Computed values

| crystal | symmetry | system | theory | volume per atom [Å^3/atom] | experiment |
|---|---|---|---|---|---|
| indium aluminum oxide InAlO3 | R3m, #160 | - | PBEsol | 11 | - |
| NiAs-type NiTe | P63/mmc | - | r²SCAN | 18 | volume 18.15 Å³/atom (diffraction) |
| CuAu-ordered In0.5Ga0.5Sb | - | - | PBEsol | 32 | - |
| barium rhodium silver arsenide BaRhAgAs2 | I-4m2, #119 | biaxially strained by +1.5% in the (001) plane | SevenNet-l3i5 (machine-learned potential) | 22 | - |